We ran HISS on ZrS2 (Fd-3m) and found that its theoretical smallest direct gap is 1.637 eV.

When Cs2K2HgSb2 (R-3m) is calculated with TM, the theoretical smallest direct gap is 0.801 eV.

When Pb4SnSe4Te (Cm) is calculated with PBEsol (remark: doubtful: it relaxed to a cell whose proportions differ from the given one's by over 8%), the theoretical smallest direct gap is 0.102 eV. Experimentally, Pb4SnSe4Te (alloy, Fm-3m) has a band gap of 0.14 eV (300 K, handbook value).

We ran r2SCAN on the Fr2N2Br(010) surface (C2/m) (9.9 Å film) (remark: doubtful: the gap is so narrow that the bands may be crossed or inverted) and found that its theoretical smallest direct gap is 0.068 eV.

We ran HISS+SOC on the ZrTaN3(001) surface (Pnma) (12.0 Å film) and found that its theoretical smallest direct gap is 1.472 eV.

When a (110) film of PbO2 (plumbic oxide) (about 9 Å thick) is calculated with HSE06, the theoretical smallest direct gap is 1.446 eV.

We ran HISS on the TlNbOF4(100) surface (C2) (4.6 Å film) and found that its theoretical smallest direct gap is 6.715 eV.

We ran GW (G0W0@PBEsol) on the Tl2ZrF6(10-10) surface (P-3m1) (10.5 Å film) (remark: doubtful) and found that its theoretical smallest direct gap is 8.428 eV.

When a sheet of stibnite (diantimony trisulfide) (1 layer) is calculated with r2SCAN+rVV10, the theoretical smallest direct gap is 1.708 eV. In experiments on bulk Sb2S3 (Pnma), the smallest direct gap is 1.72 eV (single crystal, optical absorption).

We ran HSEsol on a sheet of HfSnPtSe6 (Cm) (2 layers) and found that its theoretical smallest direct gap is 1.756 eV.

We ran GW (G0W0@HSE06) on a sheet of HfS2 (R-3m) (2 layers) and found that its theoretical smallest direct gap is 3.684 eV.

When the CuIn2AsS2(100) surface (I-4m2) (4.1 Å film) is calculated with HSE12, the theoretical smallest direct gap is 2.099 eV.